Calculated properties

crystal; space group; case; theory; remark; result; expt.
Co6 Ta1 W1; P6̄m2, #187; uniaxially strained by -3% along [0001]; PBEsol; -; atomic volume 11 Å^3/atom; -
Ga3AlSb4; Pm; -; PBEsol; -; "lattice parameter along the a axis 7.112 angstrom; b-axis length 4.314 angstrom; unit-cell edge length c 7.474 angstrom; ρ 5.237 g/cm³; mean nearest-neighbor separation 2.645 angstrom"; -
Ag2 Cu1 In3 Sn2; Pm, #6; -; LAK; -; DOS within ~0.2 eV of EF 0.383 states/eV per atom; -
CoAl2B6; R-3m; -; MACE-MPA-0 (machine-learned potential); -; formation enthalpy 0.0 eV per atom; -
S4 V1 W1; -; sheet, +1.5% equibiaxial in-plane strain; r2SCAN; -; DOS within ~0.2 eV of EF 0.434 states/eV per atom; -
antiperovskite Ca₃PbO; -; external pressure of 1 GPa; PBE; -; theoretical bandgap 0.0 eV; -
Au1 Ni7; P4/mmm, #123; under biaxial strain of -3% in the (001) plane; EAM (force field); -; atomic volume 11 Å^3/atom; -
N3 Ta2 V1; P6̄, #174; under biaxial strain of -2.25% in the (0001) plane; LAK; doubtful; DOS within ~0.2 eV of EF 0.149 states/eV per atom; -
skutterudite iridium triantimonide; -; -; PBEsol; without LO-TO splitting; ω_max(Γ) 214 cm-1; -
copper(II) sulphide; P4₂/mmc, #131; uniaxially strained by -3% along [110]; r2SCAN; -; atomic volume 18 Å^3/atom; unstrained CuS (P63/mmc): volume 16.96 Å³/atom (295 K, diffraction)
La1 Nb1 O6 Sr2; P4/mmm, #123; -; PBE; -; formation enthalpy -2.7 eV per atom; -
ordered Zn₀.₅Cd₀.₅SO₄; Amm2, #38; -; PBEsol+D3(BJ); -; conduction-band effective mass 0.41 m_e; -
As1 Ga1 In2 Sb2; Imm2, #44; -; MACE-MPA-0 (machine-learned potential); -; min. optical phonon freq. at Γ (imag. as negative) 47.36 cm-1; -
alpha-tin(II) oxide; P4/nmm, #129; -; PBE+D3; -; min. optical phonon freq. at Γ (imag. as negative) 106.6 cm-1; -
C4 Ti3 W1; R3̄m, #166; under biaxial strain of +1% in the (0001) plane; PBEsol; -; theoretical bandgap 0.0 eV; -
Hf3SnSe2S6; -; sheet, +0.75% biaxial strain in its plane; PBE; -; theoretical bandgap 0.0 eV; -
Mo1 Ni1 W1; P3m1, #156; -; PBEsol; -; formation enthalpy 0.3 eV per atom; -
Ca2 O6 Sn1 Ti1; Pmm2, #25; -; PBE; -; atomic volume 13 Å^3/atom; -
ordered Ga₀.₅Al₀.₅P; P4̄m2, #115; (001) in-plane biaxial strain of +1.5%, no out-of-plane cell relaxation; PBE; without LO-TO splitting; ω_max(Γ) 426 cm-1; -
Cr1 N3 Ta2; Immm, #71; -; SevenNet-l3i5 (machine-learned potential); -; "Hill shear modulus 60.66 GPa; isotropic Young's modulus in the Voigt–Reuss–Hill (VRH) scheme 171.4 GPa"; -
Cr2 Fe1 Se4; C2/m, #12; -; PBEsol; -; DOS within ~0.2 eV of EF 0.862 states/eV per atom; -
Al1 Cr2 Nb1 S6; R3, #146; -; PET-OMat-S (machine-learned potential); -; atomic volume 18 Å^3/atom; -
GeSiN2O; Cm; -1.5% biaxial strain in the (001) plane, other dimensions held; PBE; without LO-TO splitting; ω_max(Γ) 962 cm-1; -
ordered LiTa₀.₅Nb₀.₅O₃; R3, #146; -; PBEsol; -; atomic volume 11 Å^3/atom; -
SnSiO4; F-43m; -; PBE0; -; theoretical bandgap 5.4 eV; -
SnGe2SiO8; C2/m; -; PBEsol+D3; -; theoretical bandgap 1.7 eV; -
Nb1 S4 W1; P6̄m2, #187; -; PBE+D3(BJ); -; atomic volume 18 Å^3/atom; -
Ga2 N4 Sc1 Y1; R3m, #160; -; PBEsol; -; theoretical minimum direct energy gap 1.042 eV; -
O6 Pb1 Ru2 Sr1; P4mm, #99; -; PBE; doubtful; largest on-site spin moment 0.854 Bohr magnetons; -
ordered In₀.₅Ga₀.₅N; P4̄m2, #115; -; PET-MAD-S 1.6 (machine-learned potential); -; min. optical phonon freq. at Γ (imag. as negative) 151.5 cm-1; -
ZnTe; F-43m; +1% biaxial strain in the (001) plane; PBEsol; -; theoretical bandgap 1.2 eV; unstrained ZnTe (F-43m): band gap 2.26 eV
Cd1 Hg5 S6; Pm, #6; (001) in-plane biaxial strain of -2.25%, no out-of-plane cell relaxation; PBE; -; "mean nearest-neighbor separation 2.544 angstrom; minimum first-shell distance around Hg 2.548 angstrom; longest Hg bond length in the first coordination shell 2.561 angstrom"; -